First-principles data

Mg4CdSSe4 (space group Imm2, #44) by r²SCAN -> volume 26.0 Å³ per atom
lutetium cobalt iridium germanide (LuCoIrGe2) (space group I-4m2, #119), under biaxial strain of -1.5% in the (001) plane by PBEsol+DMFT -> largest lasting moment of a d shell in the paramagnet 0.101 μB, largest instantaneous moment of a d shell 1.395 μB, mass enhancement of the quasiparticles 1.150
tantalum zirconium titanium silicide (Ta4ZrTi3Si4) (space group C2/m, #12) by PBEsol (remark: doubtful: it relaxed to a cell whose proportions differ from the given one's by over 8%) -> bulk modulus 180 GPa
LaCu intermetallic (space group P6_3/mmc, #194) by MACE-MPA-0 (machine-learned potential) -> formation energy -0.09 eV per atom
SrGeF6 (space group Fm-3m, #225) by TPSS (remark: doubtful: it includes the strain energy of another functional's geometry) -> formation energy -3.07 eV per atom
magnesium cadmium mercury sulfide (Mg3CdHg2S6) (space group C2/m, #12) by PBEsol (remark: doubtful) -> hole mass (harmonic mean over directions) 0.997 m_e
Rb2HfBr4I2 (space group C2/m), +2.4% uniaxial strain along [010], other dimensions held by PET-OMat-S (machine-learned potential) -> energy relative to the unstrained cell 0.871 meV/atom, uniaxial stress, positive in tension 0.263 GPa
Na2Be2PAs (space group P-6m2, #187) by PBEsol -> bulk modulus 50 GPa
Ga4As3Sb (space group Amm2, #38), constrained to the In4As3Sb lattice by HSE12s -> calculated band gap 0.00 eV [experimental value: GaAs0.75Sb0.25 (alloy, F-43m): band gap 1.08 eV (film, 300 K, photoemission)]
indium antimonide (InSb), +2.4% [110] uniaxial strain by SCAN -> volume 35.1 Å³ per atom [experimental value: unstrained InSb (F-43m): volume 34.12 Å³/atom (diffraction)]
L12 TaRh3 (space group Pm-3m, #221), -2.4% [001] uniaxial strain by PET-OMAD-S (machine-learned potential) -> volume 14.1 Å³ per atom [experimental value: unstrained TaRh3 (Pm-3m): volume 14.38 Å³/atom (diffraction)]
magnesium mercury selenide (MgHgSe2) (space group C2/m, #12) by r²SCAN-L -> volume 25.5 Å³ per atom
lanthanum hafnium niobium oxide (LaHfNbO6) (space group P-31c, #163) by HSE06+BSE (remark: doubtful) -> binding energy of the lowest direct exciton 0.911 eV, energy of the lowest bright exciton 4.657 eV, refractive index at 589 nm with excitons 2.167
BSiPN4 (space group R3, #146) by PBEsol (remark: without LO-TO splitting) -> highest zone-center phonon frequency 1372 cm⁻¹
AlCdPt2In2 intermetallic (space group P-4m2, #115) by r²SCAN -> volume 20.7 Å³ per atom
InSH (space group P-6m2, #187) by PBEsol -> volume 14.3 Å³ per atom
strontium calcium molybdenum oxide (SrCaMo2O8) (space group I-4, #82) by PBEsol (remark: doubtful) -> hole mass (harmonic mean over directions) 2.260 m_e
Sb4TeSe5 (space group Cm) by LDA (remark: without LO-TO splitting) -> highest zone-center phonon frequency 200 cm⁻¹
BaMg6In2 intermetallic (space group P4/mmm, #123) by PBEsol (remark: doubtful: the k-mesh, or the interpolation on it, may be too coarse; without LO-TO splitting) -> highest zone-center phonon frequency 238 cm⁻¹
magnesium scandium oxide (MgSc2O4) (space group Cmce, #64) by PBEsol -> calculated smallest direct gap 3.517 eV
Cs3SO4F (space group P-43m, #215) by PBEsol -> shear modulus (Hill average) 11.67 GPa, Young's modulus (Hill average) 30.50 GPa, elastic constant C11 41.51 GPa, elastic constant C12 18.69 GPa, elastic constant C44 11.85 GPa
wurtzite BeSe, under biaxial strain of +3% in the (11-20) plane by PBEsol -> volume 17.6 Å³ per atom
silver copper bromide (AgCuBr6) (space group P312, #149) by AM05+U (remark: doubtful: it relaxed to a cell whose proportions differ from the given one's by over 8%) -> density of states within about 0.2 eV of the Fermi level 1.080 states/eV per atom
Zr3PtS4Se2Te2 (space group P1, #1) by rVV10 -> shear modulus (Hill average) 15.20 GPa, Young's modulus (Hill average) 39.28 GPa, Poisson's ratio (Hill average) 0.292
magnesium cadmium mercury telluride (MgCd2Hg2Te5) (space group R3m, #160), +2% equibiaxial strain in (0001), other strain components zero by PBEsol -> lowest optical phonon at the zone centre (negative if imaginary) 17.41 cm⁻¹
VWRhPt (space group Pmmm) by MACE-MPA-0 (machine-learned potential) -> formation energy -0.36 eV per atom
AgSn intermetallic (space group Pmma, #51) by HSEsol+SOC -> calculated band gap 0.00 eV
barium silver platinum silicide (BaAg2PtSi) (space group I4mm, #107) by PBEsol -> resistivity times mean free path, ρλ (along c) 14.84 10⁻¹⁶ Ω m²
Co4Ni3Pt3Cu2 intermetallic (space group I4/mmm, #139) by PBEsol -> formation energy -0.06 eV per atom
BaHSCl (space group P63mc) by MS0 -> formation energy -1.71 eV per atom
Na2AuCoO4 (space group Cm), +0.75% biaxial strain in the (100) plane by HSE06 -> calculated band gap 3.72 eV
strontium lutetium bismuth oxide (Sr2LuBiO6) (space group Fm-3m, #225) by r²SCAN -> highest zone-centre vibration of the computed cell 763.1 cm⁻¹